DFT results

With PBE0, we obtain for Na3MoO4Cl (P4/nmm) a lattice constant a of 7.505 Å and a lattice constant c of 5.347 Å. In the lab, it shows a = 7.494, c = 5.341 Å (296 K, diffraction). Calculations on pyromorphite (Pb₅(PO₄)₃Cl) with r2SCAN+D3 yield a lattice constant a of 9.975 Å and a lattice constant c of 7.285 Å. Experimentally, it has a = 9.977 Å (apatite). With rVV10, we obtain for chalcopyrite CdGeP₂ a lattice constant a of 5.832 Å and a lattice constant c of 11.022 Å. Experimentally, it has a = 5.741, c = 10.775 Å. Calculations on CsCuS6 (P-1) with rVV10 yield a lattice constant a of 7.136 Å, a lattice constant b of 10.699 Å, a lattice constant c of 11.245 Å, a cell angle α of 74.63 degrees, a cell angle β of 87.01 degrees and a cell angle γ of 78.37 degrees. With BEEF-vdW, we obtain for Fe2GeO4 (Fd-3m) a lattice constant a of 8.495 Å. In the lab, it shows a = 8.411 Å (spinel). With MS2, we obtain for Li₃NiCoMnO₆ (No. 5) a lattice constant a of 4.937 Å, a lattice constant b of 8.549 Å, a lattice constant c of 4.991 Å and a cell angle β of 109.39 degrees. Calculations on ScNi (No. 221) with revTPSS yield a lattice constant a of 3.130 Å. In experiments on it, a = 3.171 Å (diffraction). Calculations on Cs₃As (No. 185) with vdW-DF2 yield a lattice constant a of 11.289 Å and a lattice constant c of 11.619 Å. In experiments on it, a = 10.783, c = 11.147 Å (293 K, diffraction). With PBE0, we obtain for La4FeSb2Se10 (Pbcm) a lattice constant a of 15.642 Å, a lattice constant b of 7.954 Å and a lattice constant c of 13.963 Å. In experiments on La4FeSb2Se10 (Pbcm), a = 15.596, b = 7.869, c = 13.96 Å (293 K, diffraction, on the paper's own axes). Calculations on cubic Tl₂O₃ with rev-vdW-DF2 yield a lattice constant a of 10.695 Å. Measurements on it find a = 10.543 Å (avicennite, diffraction). Calculations on LaAu (No. 62) with PBE+D3 yield a lattice constant a of 7.473 Å, a lattice constant b of 4.833 Å and a lattice constant c of 5.928 Å. As measured, LaAu (Pnma) has a = 7.605 Å (single crystal, 295 K, single-crystal X-ray diffraction, on the paper's own axes). Calculations on ceria (CeO₂) (No. 225) with SCAN yield a lattice constant a of 5.425 Å. Measurements on it find a = 5.409 Å (powder, minor phase in V-Ti-Cr-Fe alloy, XRD Rietveld refinement).